PBEsol predicts that Al5As3Sb2 in Cm has a formation enthalpy of -0.29 eV/atom.
Experiment gives HfTiO4 (orthorhombic alpha-PbO2 type, disordered, Pbcn) a formation enthalpy of -2034 kJ/mol (powder, 298 K, oxide-melt solution calorimetry with tabulated oxide enthalpies). PBEsol predicts that HfTiO4 in I41/a has a formation enthalpy of -3.32 eV/atom.